Ac1 Lu1 Na2 Te4 (space group P2/m); PBEsol (remark: doubtful); me* 0.41 m_0
B1 Ga1 S4 Sr1 (space group P4/nbm); PBEsol; mean atomic volume 22 Å^3/atom
GaB2P3 (space group P3m1); HSE12; calculated direct band gap 2.326 eV
rhombohedral BiFeO3, +2% biaxial strain parallel to (10-10); LDA; largest atomic spin magnetic moment 3.849 Bohr magnetons; vs measured: unstrained BiFeO3 (perovskite, R3c): ordered moment 3.7 μB (for Fe, neutron diffraction)
Bi2 O5 Ti1 (space group Cmc21); PBEsol; lowest Γ-point phonon frequency excluding acoustic modes (imaginary reported as negative) 59.28 cm-1
ordered In0.5Al0.5Se (space group I4/mcm); PBEsol; θD from the mean sound velocity 246.0 K
Al1 B1 Ga3 P5 (space group Imm2); HSE06; calculated direct band gap 1.455 eV
Al4 Pt4 Ta1 V3 (space group P-43m); HSE06; calculated band gap Eg 0.8 eV
CsCl-type RhIn (space group Pm-3m); PBEsol (remark: without LO-TO splitting); top zone-centre optical mode 179 cm-1
In2 S1 (space group Cmcm); r2SCAN; mean atomic volume 25 Å^3/atom
Ge2 Pt2 S1 Te1 (space group P21); r2SCAN; me* 0.35 m_0
Cs1 H6 In1 Li1 Rb1 (space group P3m1); HSE06; calculated band gap Eg 2.6 eV
Mg1 Na2 Sb2 Zn1 (space group P-4m2); BLYP+D3; mean atomic volume 26 Å^3/atom
K1 Li1 O1 (space group Cmce); Hartree-Fock; lowest Γ-point phonon frequency excluding acoustic modes (imaginary reported as negative) 30.92 cm-1
As1 Cs3 Cu2 P1 Rb1 (space group Pm); vdW-DF3-opt1; harmonic average of the effective mass of holes over crystal directions 0.990 m_0
Ga1 Ni2 Y2 (space group Immm); optB86b-vdW; D(E) averaged from about 0.2 eV below to about 0.2 eV above EF 0.718 states/eV per atom
alpha-cristobalite SiO2, +1% biaxial strain parallel to (001); HSE06; calculated direct band gap 7.349 eV; vs measured: unstrained SiO2 (P42/mnm): optical gap 8.75 eV (single crystal, 290 K, optical absorption threshold)
SrAg2Se2 (space group R-3m); PBEsol; lowest Γ-point phonon frequency excluding acoustic modes (imaginary reported as negative) 66.11 cm-1
Al2 Ba1 O4 (space group Ama2), +2% biaxial strain parallel to (001); r2SCAN; mean atomic volume 15 Å^3/atom; vs measured: unstrained Al2 Ba1 O4 (P6322): volume 14.82 Å³/atom (diffraction)
hexagonal MgB2; PET-OMAD-S (machine-learned potential); mean atomic volume 9 Å^3/atom; vs measured: volume 9.68 Å³/atom (diffraction)
Ba10SrLa (space group I4/mmm); r2SCAN; B0 9 GPa
Co (space group R-3m); HSE06 (remark: doubtful: the run may have ended in a false, metastable or unconverged electronic or spin state); mean atomic volume 12 Å^3/atom; vs measured: Co (Fm-3m): volume 11.17 Å³/atom (diffraction)
Al4Ga (space group I4/m), on the lattice of Al4Si; MACE-MPA-0 (machine-learned potential); lowest Γ-point phonon frequency excluding acoustic modes (imaginary reported as negative) 144.5 cm-1
ordered AlP0.25As0.75 (space group R3m); PBEsol; formation enthalpy -0.5 eV/atom